| Crystal | Space group | Case | Method | Remark | Result | measured |
|---|---|---|---|---|---|---|
| AsTe | Fm-3m | -0.5% biaxial strain in the (001) plane | LDA | - | calculated band-gap energy 0.00 eV | - |
| Mg₈S₅Se₃ | P3m1 | - | WC | - | hole effective mass (harmonic mean over directions) 0.764 m0 | - |
| 1T-platinum ditelluride | - | - | rev-vdW-DF2 | without LO-TO splitting | highest optical phonon frequency at Γ 164 cm^-1 | - |
| cubic SRO | Pm3̄m | - | r2SCAN | doubtful | V/N 12.3 Å^3/atom | SrRuO3 (Pnma): volume = 12.08 Å³/atom (diffraction) |
| BST50 | Fm3̄m | - | LDA | - | K0 198 GPa | - |
| Al₄AsP₃ | P4̄3m | -0.75% equibiaxial strain in (111) | MACE-MPA-0 (machine-learned potential) | - | ΔE vs. the undeformed cell 1.464 meV atom⁻¹; mean in-plane stress (negative in compression) -1.483 GPa | - |
| Sn₂PtSe₆ | P3̄m1 | under an applied pressure of 3 GPa | PET-OMat-S+D3(BJ) (machine-learned potential) | - | V/N 21.9 Å^3/atom | - |
| KLaTi₂O₆ | Fm3̄m | - | MACE-MPA-0 (machine-learned potential) | - | E_form -3.15 eV atom⁻¹ | - |
| GeSi₅N₈ | I4̄ | uniaxial [110] strain of -1.5% | GFN1-xTB (tight binding) | doubtful | hole effective mass (harmonic mean over directions) 2.080 m0 | - |
| 1T-hafnium diselenide | P3̄m1 | - | GW (G₀W₀@PBE) | - | calculated band-gap energy 0.85 eV | band gap = 1.1 eV |
| zirconium disulfide | - | 2D slab, cell parameters taken from PtS₂ | PBEsol | - | ionization energy 6.14 eV | - |
| Ga₅P₂As₂Sb | Cm | - | MACE-MPA-0 (machine-learned potential) | - | V/N 23.5 Å^3/atom | - |